Simulation summary

Q: What does PET-OMat-S (machine-learned potential) give for TaVMn₄Ga₂ (space group I4/mmm)?
A: The heat of formation is -0.22 eV atom⁻¹.

Q: What does PET-OMAD-S+D3(BJ) (machine-learned potential) give for Ca₃NSb (space group Pm-3m) (at 4.5 GPa)?
A: The volume per atom is 19.9 A^3/atom.
Measurements on Ca3NSb (Pm-3m) at ambient pressure find a volume of 22.87 Å³/atom (diffraction).

Q: What does GFN1-xTB (tight binding) give for beta-Si₃N₄ (space group P6₃/m) (-1% uniaxial strain along [0001])?
A: The strain energy is 1.165 meV/atom and the uniaxial stress (tension positive) is -3.307 GPa.

Q: What does PBEsol give for zinc-blende MgSe (space group F-43m) (+0.75% biaxial strain in the (111) plane) (remark: without LO-TO splitting)?
A: The maximum zone-center phonon frequency (no LO-TO splitting) is 268 cm-1.

Task: estimate the PBEsol result for Ca3Ti2O7 (space group I4/mmm).
Answer: volume per atom 11.9 A^3/atom

Q: What does r2SCAN give for Ba₃Au₂Cd₂As₄ (space group P-3m1)?
A: The computed band gap is 0.00 eV.

Task: estimate the r2SCAN result for Ga4PAs3 (space group P-4m2) (on the lattice of Al4PAs3).
Answer: mean nearest-neighbour distance 2.428 angstrom and Ga-site bond length averaged over the 4 nearest neighbours 2.436 angstrom

Task: estimate the PBEsol result for BaYCa2Pt (space group P4/mmm).
Answer: heat of formation -0.41 eV atom⁻¹

Q: What does HISS+SOC give for Mg₂HgZn₂Se₅ (space group I-4m2) (at 1.5 GPa)?
A: The computed band gap is 2.24 eV.

Task: estimate the PET-OMAD-S (machine-learned potential) result for ScAlO₃ (space group R3c).
Answer: elastic stiffness constant C44 101.9 GPa, maximum phonon frequency at Γ (simulation cell) 692.5 cm-1, Poisson's ratio ν_H in the Hill approximation 0.272, v_L (polycrystal) 8.818 km/s, shear sound speed (polycrystalline) 4.936 km/s and Debye temperature from elastic constants 765.7 K
When ScAlO3 (Pnma) is measured, the longitudinal speed of sound is 9.25 km/s (polycrystal, bulk density 4.15 g/cm3) and the transverse speed of sound is 4.86 km/s (polycrystal, bulk density 4.15 g/cm3).

Q: What does HSE06 give for Au2Ag5 (space group C2/m)?
A: The heat of formation is -0.04 eV atom⁻¹.

Task: estimate the PBEsol result for Cs₂RbIrH₆ (space group Fm-3m).
Answer: static relative permittivity 9.0

Q: What does WC give for Sc4ZrTiIn6 (space group I4/mmm)?
A: The net spin moment is 0.00 μB per atom.

Q: What does LDA give for MgZrIrGa (space group F-43m)?
A: The electron effective mass m* is 1.46 m_0.

Q: What does r2SCAN give for Mg₃Hg₂O₅ (space group I4/mmm)?
A: The DOS near E_F (about ±0.2 eV) is 0.088 states/eV per atom.

Task: estimate the HSE06 result for ZrTiGe₂Te₂ (space group P4mm).
Answer: elastic stiffness constant C44 73.33 GPa, Poisson's ratio ν_H in the Hill approximation 0.215, v_L (polycrystal) 5.130 km/s, shear sound speed (polycrystalline) 3.090 km/s and Debye temperature from elastic constants 373.2 K

Task: estimate the PET-OMat-S (machine-learned potential) result for HfCoGe₂ (space group P4/nmm).
Answer: compression modulus 131 GPa

Task: estimate the r2SCAN result for YAl3O6 (space group R3).
Answer: static relative permittivity 13.4

Q: What does PBEsol give for HfTi₃O₈ (space group Pm)?
A: The volume per atom is 17.4 A^3/atom.

Q: What does PBEsol give for Mg₂TeH₂ (space group I4/mmm)?
A: The heat of formation is -0.35 eV atom⁻¹.

Task: estimate the GFN1-xTB (tight binding) result for Al₅P₄As (space group I-4m2).
Answer: volume per atom 21.5 A^3/atom

Q: What does MACE-MPA-0 (machine-learned potential) give for Sc3HfAl8 (space group P3m1)?
A: The volume per atom is 18.1 A^3/atom.

Task: estimate the HSE06 result for Sc₆O (space group P-31m) (at 1.5 GPa).
Answer: computed band gap 0.00 eV

Task: estimate the LDA result for MoNi₂Ga (space group P4/mmm).
Answer: DOS near E_F (about ±0.2 eV) 0.822 states/eV per atom